Calculated properties

We ran LDA on Mn3Fe3Sn2 in P-6m2 and found that its theoretical bandgap energy is 0.00 eV.

In the lab, Si0.70Ge0.30 (alloy, amorphous) shows an optical gap of 1.5 eV (film, hydrogenated (a-Si1-xGex:H)). When Ge3Si7 in Cm, monoclinic (-1.6% uniaxial strain parallel to [010]) is calculated with HSE06@PBE, the theoretical bandgap energy is 0.84 eV.

We ran PBE on Mo3WSe8 in Pmm2, orthorhombic (+3.6% shear, axes [100] and [010]) and found that its theoretical bandgap energy is 0.75 eV.

We ran LDA on Al2ZnO4 in Fd-3m, cubic (cell parameters taken from CdAl2O4) and found that its theoretical bandgap energy is 3.34 eV.

When calcite CaCO3 in R-3c, rhombohedral is calculated with HSE06@PBE, the theoretical bandgap energy is 7.22 eV.

When ReIrLi2O6 in R-3, rhombohedral is calculated with revTPSS, the theoretical bandgap energy is 0.19 eV.

In experiments on NbScPb2O6 (alloy, Pm-3m), the band gap is 3.2 eV (optical absorption edge). We ran AM05 on NbScPb2O6 in P4/mmm, tetragonal and found that its theoretical bandgap energy is 1.37 eV.

When BiGa in R-3m, rhombohedral is calculated with WC, the theoretical bandgap energy is 0.00 eV.

We ran r2SCAN on In2Al2N3P in Pmm2 (+2.25% biaxial strain in the (001) plane, other dimensions held) and found that its theoretical bandgap energy is 0.00 eV.

When Rb2TeCl3Br3 in R3m, rhombohedral (cell parameters taken from K2TeCl3Br3) is calculated with HSE03, the theoretical bandgap energy is 2.66 eV.

When rock-salt ErS is calculated with PBEsol (remark: not the ground state), the theoretical bandgap energy is 0.00 eV.

Measurements on Al0.25Ga0.75N (alloy) find an optical gap of 4.2 eV (film, nanostructure, 10 K, approximate absorption edge, waveguide layer in GaN quantum dot heterostructure, photoluminescence excitation). We ran LDA on Ga3AlN4 in Pm (at 4 GPa) and found that its theoretical bandgap energy is 2.74 eV.

When ReMoS2Se2 in Cm, monoclinic (+1% biaxial strain parallel to (100)) is calculated with optB88-vdW, the theoretical bandgap energy is 0.00 eV.

We ran HSE06+D3(BJ) on Au2AgN in P4/mmm, tetragonal (+1% biaxial strain parallel to (001)) and found that its theoretical bandgap energy is 0.71 eV.

Experiment gives unstrained HfO2 (amorphous) a band gap of 5.7 eV (electron energy loss spectroscopy). When t-HfO2 (+3% biaxial strain parallel to (001)) is calculated with GW (G0W0@LDA), the theoretical bandgap energy is 5.99 eV.

When Al4Sb3P in P-43m, cubic (-3% biaxial (001) strain at constant perpendicular cell length) is calculated with HSE06@PBE, the theoretical bandgap energy is 1.30 eV.